Computed values

Task: estimate the DFT-PBE result for GeCSi10 (Cm) (+3.38% shear strain between [010] and [001]) (remark: without LO-TO splitting).
Answer: maximum zone-center phonon frequency (no LO-TO splitting) 664 cm⁻¹

Q: What does DFT-PBE give for Nb2WIrO8 (Cmm2)?
A: The calculated band gap E$_{g}$ is 0.00 eV.

Task: estimate the DFT-PBE result for MgCdSn2O6 (R3) (at 8 GPa).
Answer: cell length a 5.386 angstrom, cell length c 14.21 angstrom, crystal density 6.559 g/cm^3, mean nearest-neighbor separation 2.063 angstrom, shortest Cd–X distance (X in the first shell) 2.191 angstrom and maximum first-shell bond length around cadmium 2.480 angstrom

Task: estimate the DFT (LDA) result for InGa$_{5}$N$_{6}$ (P3m1).
Answer: cell length a 3.203 angstrom, cell length c 15.76 angstrom, crystal density 6.494 g/cm^3 and mean nearest-neighbor separation 1.937 angstrom

Task: estimate the DFT (LDA) result for CrSi$_{4}$NbN$_{6}$ (P$\bar{3}$m1) (remark: doubtful: it includes the strain energy of another functional's geometry).
Answer: ΔH$_{f}$ -0.84 eV per atom

Task: estimate the hybrid DFT (HSE06) result for wurtzite AlSb.
Answer: calculated minimum direct band gap 1.560 eV
As measured, AlSb (F-43m) has a smallest direct gap of 2.3 eV (300 K).

Task: estimate the DFT-PBE result for Ru$_{3}$Ni$_{2}$ (P$\bar{3}$m1).
Answer: N(E) within ~0.2 eV of E$_{F}$ 1.260 states/eV per atom

Q: What does DFT (r2SCAN) give for VZn2Al (P4/mmm) (-1% biaxial strain in the (100) plane)?
A: The calculated band gap E$_{g}$ is 0.00 eV.

Task: estimate the DFT-PBEsol result for rock-salt PbSe (Fm-3m) (remark: doubtful: the gap is so narrow that the bands may be inverted).
Answer: harmonic mean of the directional hole effective masses 0.104 mₑ
In the lab, it shows a hole mass of 0.34 m_e (300 K).

Task: estimate the DFT-PBEsol result for Cu4In3ScO8 (C2/m).
Answer: mean atomic volume 13.4 Å3/atom

Task: estimate the DFT-PBEsol result for Hf$_{2}$NbTiO$_{8}$ (P$\bar{4}$2m) (+0.75% biaxial strain in the (001) plane) (remark: doubtful).
Answer: N(E) within ~0.4 eV of E$_{F}$ 0.374 states/eV per atom

Task: estimate the rev-vdW-DF2 result for Si$_{2}$CGe (Pm).
Answer: mean atomic volume 16.4 Å3/atom

Task: estimate the PET-OMAD-S+D3(BJ) (machine-learned potential) result for InB7N8 (Cm) (remark: without LO-TO splitting).
Answer: maximum zone-center phonon frequency (no LO-TO splitting) 1458 cm⁻¹

Task: estimate the DFT-PBEsol result for Pb$_{2}$InTaO$_{6}$ (P4/mmm).
Answer: calculated band gap E$_{g}$ 1.35 eV

Q: What does DFT-PBE give for Mg$_{7}$ZnO$_{8}$ (P2/m) (-1.5% biaxial strain in the (010) plane)?
A: The strain-induced change in total energy is 5.236 meV/atom and the mean in-plane stress σ$_{∥}$ (positive = tensile) is -5.614 GPa.

Task: estimate the DFT-PBEsol result for Al$_{8}$As$_{7}$Sb (Pm).
Answer: cell length a 9.670 angstrom, b-axis lattice constant 4.051 angstrom, cell length c 9.670 angstrom, crystal density 3.784 g/cm^3, mean nearest-neighbor separation 2.470 angstrom and interaxial angle β in the conventional cell 92.94 deg

Task: estimate the WC result for a 2D form of Sb$_{4}$Se$_{3}$Te$_{3}$ (remark: doubtful).
Answer: ionisation energy 5.01 eV

Task: estimate the DFT (LDA) result for In$_{2}$TeP (Ama2).
Answer: ΔH$_{f}$ 0.00 eV per atom

Task: estimate the revPBE result for RuSi2 (Fm-3m).
Answer: mean atomic volume 15.5 Å3/atom

Task: estimate the DFT-PBE result for CrGa$_{2}$B$_{2}$ (Imm2).
Answer: cell length a 3.161 angstrom, b-axis lattice constant 6.962 angstrom, cell length c 5.397 angstrom, crystal density 5.958 g/cm^3 and mean nearest-neighbor separation 1.973 angstrom

Task: estimate the DFT-PBEsol result for Hf$_{3}$Ru$_{3}$As$_{2}$P (P$\bar{6}$).
Answer: ΔH$_{f}$ -0.93 eV per atom

Q: What does DFT-PBEsol give for NbMnB$_{4}$ (Pmmm) (-1.5% uniaxial strain along [010])?
A: The maximum first-shell bond length around manganese is 2.337 angstrom and the average lateral strain is 0.303 %.

Q: What does DFT-PBE give for CsCl-type RuSi (Pm$\bar{3}$m)?
A: The speed of sound (longitudinal, polycrystalline) is 6.799 km/s, the polycrystalline transverse sound velocity is 3.498 km/s and the Debye temperature derived from elastic moduli is 500.6 K.

Q: What does DFT-PBE give for LaScSi$_{2}$O$_{7}$ (C2) (-1% biaxial strain in the (001) plane)?
A: The strain-induced change in total energy is 1.783 meV/atom and the mean in-plane stress σ$_{∥}$ (positive = tensile) is -2.006 GPa.

Task: estimate the DFT (LDA) result for Se$_{5}$S (P1).
Answer: calculated minimum direct band gap 1.127 eV

Q: What does vdW-DF-cx give for BiSbTe$_{3}$ (P2$_{1}$/m)?
A: The calculated minimum direct band gap is 0.174 eV.

Q: What does LAK give for SbO2 (P42/mnm)?
A: The mean atomic volume is 13.7 Å3/atom.
Measurements on SbO2 (Pna21) find a volume of 12.81 Å³/atom (diffraction).

Task: estimate the DFT-PBE result for SnReSe$_{4}$ (P2/m) (remark: doubtful: it includes the strain energy of another functional's geometry).
Answer: ΔH$_{f}$ -0.15 eV per atom

Q: What does DFT-PBEsol give for Mn$_{2}$SSe (P$\bar{6}$m2) (+1% uniaxial strain along [1-100])?
A: The cell length a is 3.540 angstrom, the cell length c is 5.937 angstrom, the crystal density is 5.722 g/cm^3, the mean nearest-neighbor separation is 2.491 angstrom, the shortest Se–X distance (X in the first shell) is 2.576 angstrom and the maximum first-shell bond length around selenium is 2.584 angstrom.

Task: estimate the PBE+D3(BJ) result for In4PAsSb2 (Cm) (+1% biaxial strain in the (001) plane).
Answer: calculated band gap E$_{g}$ 0.00 eV

Task: estimate the DFT (LDA) result for Cd$_{4}$MnS$_{5}$ (R3m) (-1% biaxial strain in the (0001) plane).
Answer: lattice strain perpendicular to the (0001) planes 0.999 %

Task: estimate the MACE-MPA-0 (machine-learned potential) result for CaCd$_{5}$O$_{6}$ (P$\bar{6}$2m) (remark: without LO-TO splitting).
Answer: maximum zone-center phonon frequency (no LO-TO splitting) 409 cm⁻¹